Simulation summary

With MACE-MPA-0 (machine-learned potential), we obtain for Cu1 O6 Sc3 [P-1, no. 2] (biaxially strained by +3% in the (010) plane) a mean atomic volume of 11.7 A^3/atom. Calculations on Pb2 Se3 Zn1 [P-3m1, no. 164] with vdW-DF-C09 yield a mean atomic volume of 25.4 A^3/atom. With DFT-HSE06, we obtain for BaCa3O4 [Cmmm] a volumetric mass density of 4.246 g/cc, an avg. NN distance r_NN of 2.456 Å, a unit-cell parameter a of 7.111 Å, a b of 10.03 Å, a c lattice constant of 3.528 Å and an average distance from the Ca site to its 6 nearest neighbors of 2.474 Å. With DFT-r2SCAN, we obtain for Al2 Ga2 In1 N5 [Cm, no. 8] an average ε_∞ of 5.273 and a n_∞ (orientational average) of 2.296. With DFT-PBEsol, we obtain for Ge1 O6 Sc2 Zn1 [R3, no. 146] a lowest ω_opt(Γ) (< 0 if imaginary) of 101.6 cm^-1, an average ε_∞ of 4.711, a n_∞ (orientational average) of 2.170 and a n_e − n_o of -0.050. Calculations on Ta5W [P2/m] with HSEsol+SOC yield a calculated band gap of 0.00 eV. With SCAN, we obtain for Ge1 Ru1 V1 [P-6m2, no. 187] a formation energy of -0.34 eV/atom. Calculations on Al1 Br6 Cs2 Na1 [Fm-3m, no. 225] with DFT-r2SCAN yield a static k value of 7.5. With LMBJ, we obtain for Si2CN4 [Aea2] (-1.2% uniaxial strain along [100]) a calculated smallest direct gap of 6.103 eV. Calculations on Ir1 Ru1 [P4/mmm, no. 123] with SCAN yield a density of states N(E) averaged over approximately E_F ± 0.2 eV of 0.799 states/eV per atom and a mean magnitude of the group velocity on the Fermi surface of 7.660 10⁵ m/s. With DFT-r2SCAN, we obtain for Hf1 O8 Si2 Ti1 [C222, no. 21] (-1.5% uniaxial strain parallel to [010]) a calculated band gap of 2.81 eV. With PBEsol+D3(BJ), we obtain for SrAl2S4 [I422] (-0.8% biaxial strain in the (110) plane) a calculated band gap of 3.53 eV. Calculations on O3 W1 [P4/nmm, no. 129] with DFT-r2SCAN yield a lowest ω_opt(Γ) (< 0 if imaginary) of -172.4 cm^-1. With DFT-r2SCAN, we obtain for Cd2 O4 Sn1 [Pbam, no. 55] a mean atomic volume of 12.7 A^3/atom. As measured, Cd2 O4 Sn1 (Pbam) has a volume of 12.51 Å³/atom (diffraction). With DFT-PBEsol, we obtain for Fe3 Ni2 Pt1 [Cmmm, no. 65] a compression modulus of 222 GPa. Calculations on In1 Pt2 Zr1 [Fm-3m, no. 225] with SevenNet-0 (machine-learned potential) yield a formation energy of -0.81 eV/atom. Calculations on Ca1 Hg1 O2 [P6_3/mmc, no. 194] with PET-OMAD-S (machine-learned potential) (remark: without LO-TO splitting) yield a top zone-centre optical mode of 743 cm^-1. With HISS, we obtain for Ge1 Si7 W4 [Pmm2, no. 25] a density of states N(E) averaged over approximately E_F ± 0.4 eV of 0.064 states/eV per atom. Calculations on Li1 Os1 Pb1 V1 [F-43m, no. 216] with DFT-PBEsol yield a compression modulus of 162 GPa. Calculations on La6 O1 S1 Te4 [C2/m, no. 12] with DFT-HSE06 yield a mean atomic volume of 29.0 A^3/atom. Calculations on Ba2CuO3 [Immm] (-0.5% uniaxial strain along [001]) with DFT-r2SCAN yield a unit-cell parameter a of 3.808 Å, a b of 4.122 Å, a c lattice constant of 12.99 Å, a volumetric mass density of 6.292 g/cc, an avg. NN distance r_NN of 2.192 Å and a d_min(Cu–first shell) of 1.909 Å. With DFT-PBEsol, we obtain for Ag1 Cu2 Sb1 Te4 [I-42m, no. 121] (pressure: 2 GPa) a density of states N(E) averaged over approximately E_F ± 0.2 eV of 0.243 states/eV per atom. With MACE-MPA-0 (machine-learned potential), we obtain for Ni1 Pd1 Zn5 [P4/mmm, no. 123] (remark: doubtful: it relaxed to a cell whose proportions differ from the given one's by over 8%) a compression modulus of 92 GPa. With DFT-PBEsol, we obtain for Ga2 N5 Sc3 [C2/m, no. 12] a volumetric mass density of 5.448 g/cc, an avg. NN distance r_NN of 2.163 Å, a unit-cell parameter a of 10.14 Å, a b of 3.106 Å, a c lattice constant of 7.589 Å and a β (conventional cell) of 118.6 deg.